Calculated properties

## MnCo3 [R-3m]
r2SCAN+SOC results
remark: doubtful: the result may owe much to the strain of another method's geometry
largest spin moment on one atom: 3.196 μB
experiment: Co0.75Mn0.25 (alloy, Fm-3m): ordered moment = 0.6 μB (for Co, average moment)

## MgV2Cl6 [C2/m]
rVV10 results
remark: not the ground state
largest spin moment on one atom: 2.581 μB

## CaGd2O4 [Fd-3m]
DFT (PBEsol) results
largest spin moment on one atom: 6.852 μB

## V2CrGaO6 [R3]
mTASK results
largest spin moment on one atom: 3.007 μB

## PuOF [P4/nmm]
PBEsol+U+SOC results
largest spin moment on one atom: 4.720 μB
largest orbital moment on one atom, in size: 3.400 μB

## YMg15C16N32 [R-3m]
DFT (PBEsol) results
remark: doubtful
largest spin moment on one atom: 0.032 μB

## CrSeI [P21/m], sheet, 2 monolayers
DFT (LDA) results
largest spin moment on one atom: 3.402 μB

## CaAl2O4 [P21/m], niobium replacing aluminum (site 2 of 2), 1/8 substitution
vdW-DF-cx results
remark: doubtful: differences from other cells or methods may come from unequal k-meshes, smearings or other settings
largest spin moment on one atom: 1.260 μB

## Zr2MnPt9 [P4/mmm], neutral nitrogen in an interstitial position, periodic cell with 24 atoms
DFT (r2SCAN) results
remark: doubtful: the result may have an error that comes from the set-up or the analysis
largest spin moment on one atom: 3.812 μB

## ZnBi2MnO6 [R3]
DFT (r2SCAN) results
largest spin moment on one atom: 2.621 μB

## UMnO4 [Imma]
vdW-DF2 results
largest spin moment on one atom: 4.064 μB

## JBW zeolite SiO2, fluorine replacing oxygen (site 2 of 4), 1/24 substitution
DFT (PBEsol) results
remark: doubtful: the cell's symmetry or starting geometry may have kept it from a lower structure
largest spin moment on one atom: 0.138 μB

## Ga2V2O7(110) surface [C2/m], film thickness 9.7 Å
HISS results
largest spin moment on one atom: 1.489 μB

## Cu3Mo2O9 [P-1], selenium replacing copper (site 1 of 3), 1/6 substitution
DFT (r2SCAN) results
largest spin moment on one atom: 0.611 μB

## Zr2CoPt3Si4 [P-4m2]
hybrid DFT (HSE06) results
remark: doubtful
largest spin moment on one atom: 1.417 μB

## BaScIrO6 [P312], (11-20) surface, 5.3 Å film
r2SCAN+rVV10 results
largest spin moment on one atom: 0.000 μB

## CrGaSe3 [Cmc21]
DFT (LDA) results
largest spin moment on one atom: 3.315 μB

## wurtz-stannite Cu2MnSiSe4
mBJ results
largest spin moment on one atom: 4.243 μB

## MgCr2O4 [Cmcm]
WC results
remark: not the ground state
largest spin moment on one atom: 2.761 μB
experiment: MgCr2O4 (phase not stated): ordered moment = 2.63 μB (for Cr, 4.2 K)

## RhPd12Ag3 [P4/mmm], neutral palladium vacancy (site 3 of 5), periodic cell with 32 atoms
DFT (r2SCAN) results
largest spin moment on one atom: 1.378 μB

## ilmenite NiTiO3(11-20) surface, film thickness 5.0 Å
DFT (r2SCAN) results
remark: not the ground state
largest spin moment on one atom: 1.648 μB

## Ba4MgCuGe4O14 [P-4]
DFT (PBEsol) results
largest spin moment on one atom: 0.604 μB
energy of mixing from Ba2CuGe2O7 and Ba2MgGe2O7 in the P-421m structure: 1.101 meV/atom

## MnC4N6 [P42/mnm]
PBEsol+U results
remark: not the ground state
largest spin moment on one atom: 4.597 μB
experiment: MnC4N6 (Pnnm): ordered moment = 4.61 μB (for Mn, neutron powder diffraction)

## Cs2IrPdO6 [P-3m1]
mTASK results
remark: not the ground state
largest spin moment on one atom: 1.562 μB

## Hf4ZrSSe9 [P3m1], neutral hafnium vacancy (site 1 of 4), periodic cell with 45 atoms
DFT (LDA) results
largest spin moment on one atom: 0.005 μB

## RuTlF6 [R-3m], (11-20) surface, 15.5 Å film
HISS results
largest spin moment on one atom: 1.971 μB

## Li4NpO5 [I4/m]
PBEsol+U+D4 results
largest spin moment on one atom: 0.984 μB

## GdCrO3 [Pnma]
EV93 results
remark: not the ground state
largest spin moment on one atom: 6.776 μB

## KCrTe2 [R-3m]
WC results
largest spin moment on one atom: 2.929 μB

## Mg2VO4 [Fd-3m]
hybrid DFT (HSE06) results
largest spin moment on one atom: 0.958 μB

## Ti3SiO8 [Cm], vanadium replacing titanium (5-fold site), 1/9 substitution
hybrid DFT (HSE06) results
remark: doubtful: the result may have an error that comes from the set-up or the analysis
largest spin moment on one atom: 0.770 μB

## Pt3Ni5 [Cmmm], neutral oxygen in an interstitial position, periodic cell with 32 atoms
HSE12 results
largest spin moment on one atom: 1.428 μB